Calculated properties

| Compound | Space group | System | Functional | Remark | Result | measured |
|---|---|---|---|---|---|---|
| In₂S₂Te | No. 9 | - | PET-OMat-S (machine-learned potential) | - | compression modulus 12 GPa | - |
| W2SnS4Se2 | P3m1 | - | r2SCAN+rVV10 | - | D(E) averaged from about 0.2 eV below to about 0.2 eV above E_F 0.170 states/eV per atom | - |
| AlBP₂ | No. 31 | - | HSE06 | - | lattice parameter a 3.462 Å; lattice parameter b 6.320 Å; c-axis length 5.712 Å; calculated density 2.650 g/cm3; mean nearest-neighbor separation 2.071 Å; mean nearest-neighbor distance d_NN(P) 2.010 Å | - |
| SnRaO₃ | No. 221 | - | r2SCAN | - | calculated density 8.926 g/cm3; mean nearest-neighbor separation 2.263 Å; lattice parameter a 4.181 Å; mean distance d_avg of the 6 nearest atoms from the Sn site 2.090 Å | - |
| Pb₂Fe | No. 69 | - | PET-OMat-S (machine-learned potential) | - | V/N 22.7 Å^3/atom | - |
| MoZrN₂ | No. 59 | lattice fixed to that of ZrTiN₂ | HSE06 | - | theoretical bandgap 0.00 eV | - |
| CoNi₆Sb | No. 187 | - | r2SCAN | - | magnetic moment 0.57 μB per atom | - |
| 1T-PtTe₂ | - | (0001)-plane biaxial strain: -1.6% | r2SCAN | doubtful | V/N 26.2 Å^3/atom | unstrained PtTe2 (P-3m1): volume 24.43 Å³/atom (diffraction) |
| NbAlSr₂O₆ | No. 225 | +1% biaxial strain in (110), no Poisson relaxation | PBEsol | - | static k value 31.6 | unstrained NbAlSr2O6 (Fm-3m): static permittivity 18.7 (polycrystal, 90 K, capacitance bridge) |
| InSc₂Se | No. 166 | - | PET-MAD-S 1.6 (machine-learned potential) | - | C44 54.55 GPa; Poisson's ratio ν_H in the Hill approximation 0.279; polycrystalline longitudinal sound velocity 4.862 km/s; transverse elastic wave velocity in the polycrystal 2.693 km/s; θ_D from the mean sound velocity 316.6 K | - |
| MoNbN | No. 129 | (001)-plane biaxial strain: +1% | WC | - | D(E) averaged from about 0.2 eV below to about 0.2 eV above E_F 0.323 states/eV per atom | - |
| Sn₅Se₃Te₂ | No. 12 | lattice fixed to that of Pb₅Se₃Te₂ | r2SCAN | doubtful: the gap is so narrow that the bands may be crossed or inverted | theoretical bandgap 0.08 eV | - |
| In₇NP₃As₃ | No. 160 | - | PBEsol | - | compression modulus 65 GPa | - |
| Ni₅Si | No. 65 | - | r2SCAN | - | heat of formation -0.26 eV/atom | - |
| Ga₂Fe | No. 47 | - | r2SCAN | - | magnetic moment 0.00 μB per atom | - |
| Zn₂Pt₂LaBa | No. 164 | - | HSE06 | - | V/N 24.6 Å^3/atom | - |